[HSE06+D3] caesium dichloroiodide [P63/mmc]: V/N = 36 Å³ per atom [experiment: CsICl2 (R-3m): volume 35.27 Å³/atom (diffraction)]
[r²SCAN] ScMo2C2H [Imm2]: V/N = 11 Å³ per atom
[r²SCAN+rVV10] ordered Mg0.2Zn0.8Te [P3m1]: V/N = 29 Å³ per atom
[r²SCAN] VMn2Co3Ge2Si [Amm2]: V/N = 13 Å³ per atom
[r²SCAN] AcPaO4 [I41/amd]: V/N = 15 Å³ per atom
[r²SCAN] FeMnNi4 [C2/m]: V/N = 11 Å³ per atom
[r²SCAN] indium monosulfide [P2/m]: V/N = 25 Å³ per atom [experiment: InS (Pnnm): volume 23.29 Å³/atom (diffraction)]
[r²SCAN] Ni3Sb [I4/mmm]: V/N = 13 Å³ per atom [experiment: Ni3Sb (Pmmn): volume 13.02 Å³/atom (diffraction)]
[r²SCAN] Zn2Pt2SnO8 [Pm]: V/N = 11 Å³ per atom
[HSE] Al2BeN4Si [I-42m]: V/N = 9 Å³ per atom
[HSE] ScGa3HO5 [C2/m]: V/N = 13 Å³ per atom
[r²SCAN] hafnium mononitride [P63/mmc]: V/N = 12 Å³ per atom [experiment: HfN (Fm-3m): volume 11.53 Å³/atom (diffraction)]
[HSE] O5ScSiY [C2/c]: V/N = 12 Å³ per atom
[HSE] InN17P10 [Cm]: V/N = 12 Å³ per atom
[r²SCAN] AlCu8Ge [P21]: V/N = 12 Å³ per atom
[r²SCAN+rVV10] Mg3Se2Te [P63/mmc]: V/N = 22 Å³ per atom
[HSE] boron nitride [P63/mmc]: V/N = 11 Å³ per atom [experiment: BN (F-43m): volume 5.91 Å³/atom (diffraction)]
[r²SCAN] PbPd [P63/mmc]: V/N = 22 Å³ per atom
[r²SCAN] AlCaNO [P3m1]: V/N = 12 Å³ per atom
[r²SCAN+rVV10] B2LiSr [P4/mmm]: V/N = 21 Å³ per atom
[HSE] CaInO4Sc [Pnma]: V/N = 12 Å³ per atom
[HSE] thortveitite (scandium disilicate) [C2/m]: V/N = 11 Å³ per atom [experiment: volume 11.47 Å³/atom (diffraction)]
[PBE0] K2Cr3Hf4Si3O24 [C2]: V/N = 16 Å³ per atom
[r²SCAN+U] FeKMn2O6 [P-31m]: V/N = 14 Å³ per atom